Ge4Si3C (R3m), (11-20) surface, 5.6 Å film; DFT (LDA); work function: 4.77 eV
In2SbI, sheet; DFT-r2SCAN (remark: doubtful); ionization potential: 4.77 eV
GaAl4P2Sb3 (R3m), (11-20) surface, 8.3 Å film; SevenNet-l3i5 (machine-learned potential); surface energy: 0.49 J/m²
Ta (Im-3m); DFT-PBEsol; volume: 17.7 Å³ per atom [measured: volume 18.06 Å³/atom (diffraction)]
TiVO4 (I-4m2); CHGNet 0.3.0 (machine-learned potential); lowest optical phonon at the zone centre (negative if imaginary): 71.34 cm⁻¹
Ta3Nb4VC8 (Cm); MACE-MPA-0 (machine-learned potential); bulk modulus: 305 GPa
ScAl2Ga3As6 (P31m); DFT-PBEsol; bulk modulus: 67 GPa
FeCoSn2 (P6/mmm); DFT (LDA) (remark: doubtful: it includes the strain energy of another functional's geometry); energy of formation: -0.12 eV per atom
GeSb₂Se₄ (R3m); rVV10; calculated smallest direct gap: 0.317 eV
NbW₃ (Cmmm), (010)-oriented surface, 4.5 Å thick film; DFT-PBEsol; surface energy: 3.24 J/m²
ordered Hf₀.₂₅Zr₀.₇₅O₂ (Amm2), Zr-site Nb (site 2 of 2), 1/6 substitution; DFT-r2SCAN; net spin moment of the cell: 1 μB; largest spin moment on one atom: 0.763 μB
Sn₂ZrPtS₈, freestanding sheet; HSE03; calculated band gap: 1.70 eV